Q: What does hybrid DFT (HSE06) give for HfSi2 in Cmcm, #63 (cell parameters taken from NbSi2) (remark: without LO-TO splitting)?
A: The highest-frequency Γ mode without LO–TO splitting is 505 cm^-1.

Task: estimate the DFT (r2SCAN) result for rock-salt CdS in Fm-3m (remark: without LO-TO splitting).
Answer: highest-frequency Γ mode without LO–TO splitting 139 cm^-1
Measurements on CdS (F-43m) find a highest zone-centre phonon of 246 cm⁻¹ (film, 4.1 nm, 100 K, in situ resonant Raman).

Task: estimate the MACE-MPA-0 (machine-learned potential) result for Ba2SeH2 in P-3m1, #164 (remark: without LO-TO splitting).
Answer: highest-frequency Γ mode without LO–TO splitting 752 cm^-1

Task: estimate the DFT (PBEsol) result for TiMo2Al9 in Fmmm, #69 (remark: without LO-TO splitting).
Answer: highest-frequency Γ mode without LO–TO splitting 406 cm^-1

Q: What does DFT (r2SCAN) give for K2CdTiO4 in I-4, #82 (remark: without LO-TO splitting)?
A: The highest-frequency Γ mode without LO–TO splitting is 759 cm^-1.

Task: estimate the MACE-MPA-0 (machine-learned potential) result for β1-Cu3Al in Fm-3m (remark: without LO-TO splitting).
Answer: highest-frequency Γ mode without LO–TO splitting 286 cm^-1

Q: What does CAM-B3LYP give for LuScB2O6 in R-3 (-1% uniaxial strain along [0001]) (remark: without LO-TO splitting)?
A: The highest-frequency Γ mode without LO–TO splitting is 1267 cm^-1.

Q: What does DFT-LDA give for ordered CrS1.5Se0.5 in P3m1, #156 (under 8 GPa) (remark: without LO-TO splitting)?
A: The highest-frequency Γ mode without LO–TO splitting is 533 cm^-1.

Q: What does DFT (PBEsol) give for Al2B5N6P in R3m, #160 (remark: without LO-TO splitting)?
A: The highest-frequency Γ mode without LO–TO splitting is 1182 cm^-1.

Task: estimate the PET-OMat-S (machine-learned potential) result for Ca2YS3 in P-3m1, #164 (uniaxial strain ε = -1.5% along [0001]) (remark: without LO-TO splitting).
Answer: highest-frequency Γ mode without LO–TO splitting 297 cm^-1

Task: estimate the hybrid DFT (HSE06) result for ordered PtSe0.5S0.5 in Fmmm, #69 (uniaxial strain ε = -1.5% along [100]) (remark: without LO-TO splitting).
Answer: highest-frequency Γ mode without LO–TO splitting 408 cm^-1

Q: What does BEEF-vdW give for Hg2Zn2Se3Te in Cm, #8 (+2.4% equibiaxial strain in (001)) (remark: without LO-TO splitting)?
A: The highest-frequency Γ mode without LO–TO splitting is 184 cm^-1.

Task: estimate the DFT (PBEsol) result for Ba2NiCd in R3m, #160 (remark: without LO-TO splitting).
Answer: highest-frequency Γ mode without LO–TO splitting 160 cm^-1

Task: estimate the hybrid DFT (HSE06) result for Nb2AlC in R-3m, #166 (remark: without LO-TO splitting).
Answer: highest-frequency Γ mode without LO–TO splitting 674 cm^-1

Task: estimate the PET-MAD-S 1.6 (machine-learned potential) result for AgCu2SbTe4 in I-42m, #121 (remark: without LO-TO splitting).
Answer: highest-frequency Γ mode without LO–TO splitting 176 cm^-1

Task: estimate the hybrid DFT (HSE06) result for Zn2SnSiAs4 in I-42m, #121 (remark: without LO-TO splitting).
Answer: highest-frequency Γ mode without LO–TO splitting 415 cm^-1

Task: estimate the r²SCAN+D3(BJ) result for AlAsSiSe in P3m1, #156 (+2% axial strain along [11-20] at fixed cross-section) (remark: without LO-TO splitting).
Answer: highest-frequency Γ mode without LO–TO splitting 499 cm^-1

Task: estimate the DFT (PBEsol) result for MgPt2In in P4/mmm, #123 (remark: without LO-TO splitting).
Answer: highest-frequency Γ mode without LO–TO splitting 284 cm^-1

Task: estimate the DFT (PBEsol) result for Ca2Mg3Cu in R-3m, #166 (remark: without LO-TO splitting).
Answer: highest-frequency Γ mode without LO–TO splitting 308 cm^-1

Q: What does PET-OMAD-S (machine-learned potential) give for GaAl2BN4 in I-42m (remark: without LO-TO splitting)?
A: The highest-frequency Γ mode without LO–TO splitting is 793 cm^-1.

Task: estimate the hybrid DFT (HSE06) result for ScPt2Zn in I4/mmm, #139 (uniaxial strain ε = -2.25% along [100]) (remark: without LO-TO splitting).
Answer: highest-frequency Γ mode without LO–TO splitting 277 cm^-1

Task: estimate the PET-OMat-S (machine-learned potential) result for Ca2RhNiZn in Imm2, #44 (under 6 GPa) (remark: without LO-TO splitting).
Answer: highest-frequency Γ mode without LO–TO splitting 243 cm^-1

Task: estimate the PET-OMat-S (machine-learned potential) result for half-Heusler ZrNiGe in F-43m, #216 (+3% equibiaxial strain in (001)) (remark: without LO-TO splitting).
Answer: highest-frequency Γ mode without LO–TO splitting 237 cm^-1

Task: estimate the DFT (PBEsol) result for Y2MnV3Al4C2 in Fmmm, #69 (remark: not the ground state; without LO-TO splitting).
Answer: highest-frequency Γ mode without LO–TO splitting 692 cm^-1

Q: What does DFT (r2SCAN) give for Ca2VAsO7 in Cm, #8 (uniaxial strain ε = +0.5% along [100]) (remark: without LO-TO splitting)?
A: The highest-frequency Γ mode without LO–TO splitting is 934 cm^-1.

Q: What does DFT (PBEsol) give for Rb2K2BeAsP in R3m, #160 (remark: without LO-TO splitting)?
A: The highest-frequency Γ mode without LO–TO splitting is 822 cm^-1.

Q: What does DFT (r2SCAN) give for BeCu2BrCl3 in Cm (-0.8% biaxial strain in the (010) plane) (remark: without LO-TO splitting)?
A: The highest-frequency Γ mode without LO–TO splitting is 536 cm^-1.

Task: estimate the hybrid DFT (HSE06) result for LiSc2TaO6 in R3, #146 (remark: without LO-TO splitting).
Answer: highest-frequency Γ mode without LO–TO splitting 762 cm^-1

Task: estimate the DFT (r2SCAN) result for Ga3AlP2As2 in R3m (+3% biaxial strain in the (11-20) plane, other dimensions held) (remark: without LO-TO splitting).
Answer: highest-frequency Γ mode without LO–TO splitting 404 cm^-1

Task: estimate the DFT (PBEsol) result for YRhP in P-62m (remark: without LO-TO splitting).
Answer: highest-frequency Γ mode without LO–TO splitting 348 cm^-1

Task: estimate the DFT (PBEsol) result for V3TiC2Ge2 in P3m1, #156 (remark: without LO-TO splitting).
Answer: highest-frequency Γ mode without LO–TO splitting 694 cm^-1

Task: estimate the DFT (PBEsol) result for ScTaO4 in I-4m2 (remark: without LO-TO splitting).
Answer: highest-frequency Γ mode without LO–TO splitting 674 cm^-1